DFT results

We ran PET-MAD-S 1.6 (machine-learned potential) on rhombohedral LaAlO3 (R-3c) (at 4 GPa) and found that its isotropic average of the lattice thermal conductivity tensor at 300 K is 12.71 W/m·K, its κ_L (⊥ c, 300 K) is 12.26 W/m·K, its lattice contribution to the c-axis thermal conductivity at 300 K is 13.60 W/m·K and its average lattice thermal conductivity of the isotopically pure crystal at 300 K is 12.72 W/m·K. Experiment gives LaAlO3 (R-3c) at ambient pressure a thermal conductivity of 9 W/(m K) (295 K), a thermal conductivity of 11.5 W/(m K) (295 K, dc heated bar) and a thermal conductivity of 0.32 W/(cm K) (single crystal, substrate at superconducting YBCO bolometer operating temperature).

When rocksalt barium sulfide is calculated with DFT-PBEsol, the mean atomic volume is 31.7 Å^3/atom. In experiments on it, the volume is 32.58 Å³/atom (diffraction).

When SrPd₅ (P6/mmm) is calculated with PET-MAD-S 1.6 (machine-learned potential), the mean atomic volume is 18.5 Å^3/atom. Experimentally, it has a volume of 18.37 Å³/atom (diffraction).

We ran DFT-PBEsol on rocksalt scandium nitride and found that its mean atomic volume is 11.2 Å^3/atom. In the lab, ScN (Fm-3m) shows a volume of 11.39 Å³/atom (diffraction).